First-principles data

Ti3S2Se4 in P-3m1 by LDA (VWN) → DOS within ~0.2 eV of EF 0.307 states/eV per atom
LaYCd2 in Fm-3m by HSE → DOS within ~0.2 eV of EF 0.930 states/eV per atom, average vF 3.407 10⁵ m/s
Au2Ga2Se3Te in R3m by LDA+SOC → DOS within ~0.2 eV of EF 0.361 states/eV per atom
TaNb2Mo3Al2 in C2 by N12 → DOS within ~0.2 eV of EF 0.958 states/eV per atom
InGe2Sb in I-42d by LDA → DOS within ~0.2 eV of EF 0.041 states/eV per atom
La6MnZnN2 in I4/mmm, +2.4% biaxial strain in the (110) plane, other dimensions held by r²SCAN → DOS within ~0.2 eV of EF 0.716 states/eV per atom, spin polarisation near the Fermi level -29.91 %, largest atomic spin magnetic moment 4.685 μB
ZrCuPdAl in F-43m by mBEEF → DOS within ~0.2 eV of EF 0.384 states/eV per atom, average vF 4.712 10⁵ m/s
Pt8SnGe in C2/m by BEEF-vdW → DOS within ~0.2 eV of EF 0.548 states/eV per atom
Au3AgCu2 in P4/mmm by GGA-PBEsol → DOS within ~0.2 eV of EF 0.300 states/eV per atom, orientationally averaged unscreened plasma frequency 8.179 eV, basal-plane Drude plasma energy ħω_p 8.332 eV, c-axis Drude plasma frequency 7.865 eV, product of resistivity and electron mean free path, averaged over directions 8.624 10⁻¹⁶ Ω m², in-plane ρλ product 8.024 10⁻¹⁶ Ω m²
beta1-Cu3Al, (111) biaxial strain, ε = +2% by PBEsol+D3(BJ) → DOS within ~0.2 eV of EF 0.263 states/eV per atom, average vF 11.79 10⁵ m/s, elastic strain energy 10.84 meV atom⁻¹, mean in-plane stress (negative in compression) 7.357 GPa
Ta2Se in P4/nmm, -0.8% uniaxial strain parallel to [110] by r2SCAN+D3(BJ) → DOS within ~0.2 eV of EF 0.611 states/eV per atom, elastic strain energy 1.079 meV atom⁻¹, uniaxial stress (tension positive) -2.208 GPa
BaAuSi in P63/mmc by r2SCAN+SOC → DOS within ~0.2 eV of EF 0.700 states/eV per atom
MnCo3 in R-3m by r²SCAN → DOS within ~0.2 eV of EF 0.595 states/eV per atom, average vF 3.853 10⁵ m/s, spin polarisation near the Fermi level -50.81 %, largest atomic spin magnetic moment 3.551 μB [experiment: Co0.75Mn0.25 (alloy, Fm-3m): ordered moment 0.6 μB (for Co, average moment)]
PbGeP2 in I-42d by WC → DOS within ~0.2 eV of EF 0.040 states/eV per atom
HfCu in Pmma by WC → DOS within ~0.2 eV of EF 1.264 states/eV per atom, average vF 2.324 10⁵ m/s
KNaCdSn in F-43m by LDA → DOS within ~0.2 eV of EF 0.158 states/eV per atom, average vF 5.440 10⁵ m/s